Within PET-OMAD-S (machine-learned potential), LiCu2Ge (Fm-3m) (remark: without LO-TO splitting) is found to have a highest Γ-point phonon frequency of 405 1/cm.

AgPt (P-3m1) was studied in PET-OMAD-S (machine-learned potential) (remark: without LO-TO splitting), where its highest Γ-point phonon frequency equals 185 1/cm.

Within DFT-PBEsol, HfZr2TiN4 (I-4m2) (remark: without LO-TO splitting) is found to have a highest Γ-point phonon frequency of 554 1/cm.

rock-salt NbC (Fm-3m) was studied in PET-OMAD-S (machine-learned potential) (remark: without LO-TO splitting), where its highest Γ-point phonon frequency equals 519 1/cm. When NbC (Fm-3m) is measured, the zone-centre TO phonon is 17 THz (zone-centre optical mode, TO and LO not distinguished).

Within DFT-PBEsol, CsCl-type LiAg ((110) plane strained biaxially by -1%) (remark: without LO-TO splitting) is found to have a highest Γ-point phonon frequency of 358 1/cm.

rock-salt PbTe (Fm-3m) was studied in PET-OMAD-S (machine-learned potential) (remark: without LO-TO splitting), where its highest Γ-point phonon frequency equals 42 1/cm. Experiment gives PbTe (Fm-3m) a highest zone-centre phonon of 31.7 cm⁻¹ (a transverse optical mode, at 300 K).

Within MACE-MPA-0 (machine-learned potential), CaNiCl3 (Pm-3m) (remark: without LO-TO splitting) is found to have a highest Γ-point phonon frequency of 281 1/cm.

Within PET-MAD-S 1.6 (machine-learned potential), YAs (Fm-3m) (on the lattice of ScAs) (remark: without LO-TO splitting) is found to have a highest Γ-point phonon frequency of 247 1/cm.